First-principles data

| Compound | Space group | Case | Method | Remark | Result | experiment |
|---|---|---|---|---|---|---|
| Cs3K2LiBi2 | R-3m | - | rev-vdW-DF2 | doubtful | hole effective mass mh* harmonically averaged over directions 1.349 m₀ | - |
| WMoS3Se | Pmc21 | sheet, 3 layers | rVV10 | doubtful | EA 5.14 eV | - |
| tetragonal NbRu2RhAl2 | No. 99 | - | MACE-MPA-0 (machine-learned potential) | - | elastic stiffness constant C44 97.74 GPa; Poisson's ratio (Voigt–Reuss–Hill average) 0.330; aggregate compressional wave velocity VP 6.081 km s⁻¹; polycrystalline shear wave velocity 3.064 km s⁻¹; Debye temperature derived from elastic moduli 419.6 K | - |
| YScAu2Ga2 | - | (11-20)-cut slab, roughly 9 Å in thickness, outermost Au sites occupied by Hg | GGA-PBEsol | - | workfunction 4.48 eV | - |
| Ga2O3 | Pbcn | (100) surface, 11.0 Å film | GGA-PBEsol | - | calculated Eg^dir 2.307 eV | bulk Ga2O3 (β, C2/m): smallest direct gap 4.9 eV (ARPES) |
| orthorhombic Sc3GaAlN5 | No. 44 | - | GGA-PBEsol | - | formation energy -1.44 eV atom⁻¹ | - |
| hexagonal CaZnIn | No. 189 | (10-10) facet, 12.6 Å slab | GGA-PBEsol | - | workfunction 3.11 eV | - |
| monoclinic PbCd2Se3 | No. 15 | (010) facet, 18.5 Å slab | HSE06 | - | ionization energy 4.91 eV | - |
| tetragonal EuRu2Si2 | No. 139 | - | HSE12 | - | calculated Eg 0.00 eV | - |
| MgPb3S2Se2 | R-3m | (10-10) surface, 3.6 Å film | r²SCAN | - | calculated Eg^dir 0.529 eV | - |
| tetragonal Lu2NbVO8 | No. 119 | - | WC | - | atomic volume 13.3 Å³ per atom | - |
| rhombohedral YScSe2 | No. 160 | (11-20) facet, 7.6 Å slab | HSE06 | - | calculated Eg 0.00 eV | - |
| tetragonal MgLa2Zn | No. 123 | Y(La), 1 out of 16 | PET-OMat-S (machine-learned potential) | - | substitution energy 0.05 eV | - |
| hcp Ag | No. 194 | (10-11) facet, 8.8 Å slab | HSE06 | - | electronic density of states near the Fermi level (within about 0.2 eV) 0.254 states/eV per atom | - |
| thortveitite (Sc2Si2O7) | C2/m | - | LDA | - | calculated widest band gap in the vicinity of the Fermi level 4.237 eV; calculated ε(lowest unoccupied) − ε(highest occupied) 4.237 eV | - |
| Sc3Zr | - | (0001)-cut slab, roughly 8 Å in thickness, outermost Sc sites occupied by Lu | GGA-PBEsol | - | avg. NN distance rNN 3.128 angstrom; thickness between the outermost atoms 5.200 angstrom; substituent–host nearest-neighbor distance in the film 3.200 angstrom | - |
| Ba3In2O6 | I4/mmm | - | HSE12s | - | calculated widest band gap in the vicinity of the Fermi level 2.321 eV; calculated ε(lowest unoccupied) − ε(highest occupied) 2.321 eV | band gap 2.8 eV (tetragonal, powder) |
| monoclinic SrS2 | No. 15 | (010) facet, 6.7 Å slab | r²SCAN | - | specific surface energy 0.81 J/m2 | - |
| monoclinic Mg2ZrIr3 | No. 10 | Hf(Zr), 1 out of 8 | MACE-MPA-0 (machine-learned potential) | - | substitution energy -0.39 eV | - |
| SrIrBN | P4/nmm | (100) surface, 16.9 Å film | HSE12 | - | calculated Eg 0.00 eV | - |
| triclinic ScIn5CN5 | No. 1 | close dopant pair | HSE06 | doubtful: it includes the strain energy of another functional's geometry | pair interaction energy E_int (negative values indicate attraction) -0.278 eV | - |
| monoclinic InGa4P2Sb3 | No. 8 | As(Sb) (next to 2 Ga and 2 In), 1 out of 9 | SevenNet-l3i5 (machine-learned potential) | - | substitution energy -0.47 eV | - |
| CuInGa3 | P21/m | - | r2SCAN+SOC | - | atomic volume 17.8 Å³ per atom | - |
| orthorhombic TaNb2Mo3 | No. 51 | (001) facet, 9.6 Å slab | HSE06 | doubtful: it includes the strain energy of another functional's geometry | specific surface energy 3.56 J/m2 | - |